Formula	Space group	Case	Theory	Remark	Result	expt.
GaInO3	R3c, no. 161	+1.5% (0001) biaxial strain	DFT-r2SCAN	-	computed minimum direct band gap 1.926 eV	unstrained GaInO3 (β-Ga2O3 type, C2/m): band gap 3.3 eV (approximate)
NaYAsBr	R3m	-2% biaxial strain in the (0001) plane	PET-OMAD-S (machine-learned potential)	-	atomic volume 25.7 Å³/atom	-
ordered Ge0.25Si0.75	C2/m, no. 12	uniaxial [100] strain of -1.5%	DFT-PBE	-	unit-cell edge length a 12.80 Å; cell parameter along the b axis 3.928 Å; length of lattice vector c 6.803 Å; ρ 3.092 g/cc; mean nearest-neighbour distance 2.373 Å; shortest Ge nearest-neighbour distance 2.405 Å	-
InNaO	P4/mmm, no. 123	ε_biax = +1.5% in the (001) plane, all other strains zero	CHGNet 0.3.0 (machine-learned potential)	-	strain-induced change in total energy 1.816 meV atom⁻¹; mean in-plane normal stress in the tension-positive convention 1.041 GPa	-
LaYTi2Se6	Fm-3m, no. 225	-	DFT-PBEsol	-	ρ 5.730 g/cc; mean nearest-neighbour distance 2.637 Å; unit-cell edge length a 9.741 Å; mean Se-site bond distance (CN = 2) 2.435 Å	-
alpha-NiS	P63/mmc	-	PET-OMat-S (machine-learned potential)	-	atomic volume 13.3 Å³/atom	volume 13.60 Å³/atom (diffraction)
HfVSiGe	Pmm2	on the lattice of TiVSiGe	BLYP	-	density of states within about 0.2 eV of the Fermi energy 0.734 states/eV per atom	-
Pd3GaBiS2	R-3m	-3% biaxial strain in the (10-10) plane	SevenNet-l3i5 (machine-learned potential)	-	strain-induced change in total energy 7.228 meV atom⁻¹; mean in-plane normal stress in the tension-positive convention -2.209 GPa	-
orthorhombic SiP2	Pbam	+3% shear strain between [010] and [001]	PBE+D3(BJ)	-	direction-averaged hole mass m_h (harmonic mean) 0.396 m_e; strain-induced change in total energy 0.983 meV atom⁻¹; shear stress component 0.533 GPa	-
L10 CoPd	-	-	AM05+SOC	-	density of states within about 0.2 eV of the Fermi energy 1.388 states/eV per atom; mean carrier speed at the Fermi energy 2.733 10⁵ m/s; max. atomic spin moment m_s 1.964 μB	CoPd (alloy, Fm-3m): ordered moment 2 μB (for Co, neutron diffuse scattering)
ordered Al0.5Ga0.5As0.5P0.5	Pmm2, no. 25	+1.2% (010) biaxial strain	PBE+D3(BJ)	doubtful	CBM effective mass 0.33 m_e	-
PbMgSSe	P4/mmm, no. 123	-	SevenNet-l3i5 (machine-learned potential)	-	atomic volume 24.6 Å³/atom	-
CsLiCrO4	F-43m	-1.5% biaxial strain in the (111) plane	PET-MAD-S 1.6 (machine-learned potential)	-	atomic volume 18.6 Å³/atom	-
rock-salt YN	-	-	PET-MAD-S 1.6 (machine-learned potential)	without LO-TO splitting	highest-frequency Γ mode without LO–TO splitting 234 cm-1	-
wurtzite CuCl	P6_3mc, no. 186	ε_biax = +1% in the (0001) plane, all other strains zero	GFN1-xTB (tight binding)	without LO-TO splitting	highest-frequency Γ mode without LO–TO splitting 248 cm-1	unstrained CuCl (F-43m): highest zone-centre phonon 166 cm⁻¹ (4.2 K, inelastic neutron scattering)
AgGaS2	Pmn21	-	DFT-r2SCAN	-	unit-cell edge length a 3.855 Å; cell parameter along the b axis 8.052 Å; length of lattice vector c 5.613 Å; ρ 4.607 g/cc; mean nearest-neighbour distance 2.295 Å; d_min(Ag–any atom) 2.503 Å	AgGaS2 (tetragonal, I-42d): density 4.701 g/cm³ (single crystal)
Tl	Im-3m	-	WC	-	density of states within about 0.2 eV of the Fermi energy 0.446 states/eV per atom; mean carrier speed at the Fermi energy 12.87 10⁵ m/s; Drude plasma energy ħω_p averaged over directions 8.705 eV; direction-averaged ρλ 9.074 10⁻¹⁶ Ω m²	-
ZrSn2Se6	-	sheet	DFT (LDA)	-	ΔE_f -0.57 eV atom⁻¹	-
PtCdPb	P-43m, no. 215	-	SCAN	-	computed band-gap energy 0.00 eV	-
tetragonal BiOI	P4/nmm	-	DFT (LDA)	-	incompressibility 38 GPa	-
ordered Ge0.9Si0.1	R3m, no. 160	-	DFT-PBEsol	-	atomic volume 22.5 Å³/atom	-
ZrSnSe4	P-3m1, no. 164	ε_biax = +2% in the (0001) plane, all other strains zero	DFT-PBE	-	computed minimum direct band gap 1.067 eV	-
α-quartz SiO2	P3221	+1.5% uniaxial strain along [1-100]	DFT-PBEsol	without LO-TO splitting	highest-frequency Γ mode without LO–TO splitting 1144 cm-1	unstrained SiO2 (P3221): highest zone-centre phonon 1157 cm⁻¹ (1.5 K, infrared reflectivity fit)
YScIn2N4	Pmmm, no. 47	ordered, space group Pmm2, 62% unlike pairs	DFT-PBE	-	ρ 6.616 g/cc; mean nearest-neighbour distance 2.325 Å	-
Pd	-	-	DFT-r2SCAN	-	density of states within about 0.2 eV of the Fermi energy 2.060 states/eV per atom; mean carrier speed at the Fermi energy 2.913 10⁵ m/s; Hill-averaged shear modulus G_H 41.31 GPa; modulus of elasticity (Hill average) 115.4 GPa; elastic stiffness constant C11 215.1 GPa; elastic stiffness constant C12 170.9 GPa	shear modulus 43 GPa (polycrystal, 298 K, coarse-grained, ultrasonic), Young's modulus 123 GPa (fcc), C11 234.1 GPa (fcc, 0 K), C12 177.1 GPa (single crystal, 293 K, ultrasonic)
CoPt3GeSi3	Pm	+2% biaxial strain in the (010) plane	SevenNet-0 (machine-learned potential)	-	atomic volume 14.8 Å³/atom	-
AgSbF4	Cmmm, no. 65	-	DFT-PBEsol	-	unit-cell edge length a 7.397 Å; cell parameter along the b axis 7.713 Å; length of lattice vector c 3.617 Å; ρ 4.918 g/cc; mean nearest-neighbour distance 2.217 Å	-
TaWSSe3	P3m1, no. 156	+2.25% (0001) biaxial strain	PBE+D3(BJ)	-	atomic volume 20.7 Å³/atom	-
high-temperature clinoenstatite (MgSiO3)	-	-3% (001) biaxial strain	DFT-r2SCAN	-	mean in-plane normal stress in the tension-positive convention -5.858 GPa	-
BaPbZr2O6	Pmm2	-	DFT-PBEsol	-	ΔE_f -2.97 eV atom⁻¹	-
ordered BaHg0.5Zn0.5O2	P2, no. 3	-	MACE-MPA-0 (machine-learned potential)	without LO-TO splitting	highest-frequency Γ mode without LO–TO splitting 571 cm-1	-
MnNiSeTe	P3m1, no. 156	-	PET-OMat-S (machine-learned potential)	-	elastic stiffness constant C44 19.34 GPa; ν_VRH 0.392; polycrystalline P-wave velocity 3.797 km s⁻¹; polycrystalline transverse sound velocity 1.602 km s⁻¹; elastic-constant Debye temperature T_D 202.9 K	-